Simulation summary

formula; symmetry; system; measured; method; remark; result
Hf2Zr3C5; R-3m; -; -; PET-OMAD-S (machine-learned potential); -; bulk modulus 227 GPa
BiSbSe3; C2/m; -; -; HSE06@PBE; doubtful: the step to a band edge, which was taken from another method's bands, may not hold here; calculated E_g^dir 0.511 eV
ordered AlP₀.₆As₀.₄; R3m, no. 160; -1% [0001] uniaxial strain; -; HSEsol; -; calculated bandgap 1.91 eV
TiSnSi₂O₈; Immm, no. 71; -; -; DFT-PBEsol; -; "lowest Γ-point phonon frequency excluding acoustic modes (imaginary reported as negative) 120.8 cm^-1; relative permittivity ε_r (electronic contribution, averaged over directions) 4.827; static refractive index n(0) averaged over directions 2.197"
cubic calcium manganite; -; external pressure of 2.5 GPa; -; DFT-r2SCAN; -; volume 10.2 Å3/atom
ordered In₀.₇₅Ga₀.₂₅Se; P3m1, no. 156; under uniaxial strain of +1.5% in the [1-100] direction, other dimensions fixed; -; r2SCAN+D4; -; calculated E_g^dir 0.619 eV
TiO2-II; Pbcn; -1.5% biaxial strain in the (001) plane; unstrained TiO2 (P42/mnm): volume = 10.41 Å³/atom (diffraction); PET-OMAD-S (machine-learned potential); -; volume 9.9 Å3/atom
V3GeSe8; -; sheet; -; DFT (LDA); -; largest local spin magnetic moment μ_spin 0.003 μ_B
Lu₂SSe₂; P-6m2, no. 187; -; -; DFT-PBE; doubtful; heat of formation -1.65 eV atom⁻¹
Au₂GeS₃; Cc, no. 9; -; -; DFT-HSE06; -; calculated E_g^dir 0.848 eV
ordered Ga₀.₂Al₀.₈Sb; Cm, no. 8; (100) in-plane biaxial strain of -2.4%; -; DFT (LDA); -; CBM effective mass 0.15 mₑ
SnSi4C5; I-4; -; -; GFN1-xTB (tight binding); -; "direction-averaged hole mass m_h (harmonic mean) 0.778 mₑ; G_H 120.3 GPa; Hill-averaged Young's modulus 298.9 GPa; elastic stiffness coefficient c11 326.7 GPa; elastic stiffness coefficient c12 113.1 GPa"
double perovskite BYNO; -; -; band gap = 3.8 eV (powder, diffuse reflectance); DFT-PBE; -; calculated bandgap 3.01 eV
Na₂LiS₃; Amm2, no. 38; -; -; DFT-PBEsol; -; "lattice constant a 5.157 Å; b 12.74 Å; c 7.336 Å; ρ 2.055 g/cc; mean NN distance 2.449 Å; distance from sulfur to the closest atom in its first coordination shell 2.135 Å"
galena (lead sulfide); Fm-3m, no. 225; +4.5% [110] uniaxial strain; unstrained PbS (Fm-3m): volume = 25.91 Å³/atom (150 K, diffraction); PET-OMAD-S (machine-learned potential); -; volume 26.0 Å3/atom
MgSiN₂ (magnesium silicon nitride); P-6m2, no. 187; -; -; MACE-MPA-0 (machine-learned potential); -; volume 10.4 Å3/atom